Computed values

GGA-PBEsol predicts that Hf substituting for Sc in ScNi2Ga (space group Fm-3m) (1 in 8) has an electronic density of states near the Fermi level (within about 0.4 eV) of 0.643 states/eV per atom.

r2SCAN meta-GGA predicts that Cu substituting for Mg (next to 2 S and 2 Te) in Mg3Zn3S2Te4 (space group P1) (1 in 9) has a ΔE_sub of 2.8 eV.

r2SCAN+D3(BJ) gives Al1 As1 Ca1 O1 (11-20) (space group P6_3mc, no. 186) (9.7 Å thick film) an ionization potential (IP) of 4.9 eV.

GGA-PBEsol predicts that the (100) surface of ZrTaSi (space group P4/nmm) (3.8 Å film) has a work function of 3.9 eV.

optB88-vdW predicts that the Au_Ta defect in M'-yttrium tantalate (space group P2/c, no. 13) (sublattice concentration 1/4) has a computed largest gap near E_F of 1.915 eV and a computed energy gap between occupied and unoccupied states of 1.915 eV. In the lab, YTaO4 (P2/c) shows an optical gap of 5.1 eV (at an unstated temperature, from absorption and luminescence, on a powder).

HSE06 hybrid DFT predicts that Ca2 Ga1 Pd2 (010) (space group C2/c, no. 15) (8.5 Å thick film) has a computed electronic band gap of 0.0 eV.

HSE06 hybrid DFT gives the neutral V_Al defect (11-fold site) in Al5 Co1 Nb1 (space group P4/mmm, no. 123) (supercell size: 28 atoms, reference: pure elements) (remark: doubtful: it includes the strain energy of another functional's geometry) an E_form of 1.6 eV.

vdW-DF2 predicts that CaNiO3 (space group I4/mcm) has an electronic density of states near the Fermi level (within about 0.2 eV) of 1.152 states/eV per atom and a maximum local spin moment of 0.002 μB.

r2SCAN+SOC predicts that the C_B defect in B1 Co2 Si1 Zr1 (space group I4mm, no. 107) (sublattice concentration 1/5) (remark: doubtful: it includes the strain energy of another functional's geometry) has a ΔE_sub of 1.3 eV.

HSE06 hybrid DFT predicts that the Bi_Zr defect (site 2 of 4) in Te6 Zr5 (space group P-3m1, no. 164) (sublattice concentration 1/15) has an electronic density of states near the Fermi level (within about 0.4 eV) of 0.405 states/eV per atom.

PET-OMat-S (machine-learned potential) predicts that the (101) surface of Ti2TaNi2Al5 (space group P4/mbm) (5.3 Å film) has a γ_surf of 1.9 J/m2.

GGA-PBEsol gives N3 P1 Sn2 (space group P2_1, no. 4) an electronic density of states near the Fermi level (within about 0.4 eV) of 0.196 states/eV per atom.